Computed values

HSE predicts that orthorhombic Na₃Ca₂BiO₆ (space group Fddd) has a volume per atom of 13.4 Å³/atom. In the lab, Na3Ca2BiO6 (Fddd) shows a volume of 13.41 Å³/atom (294 K, diffraction).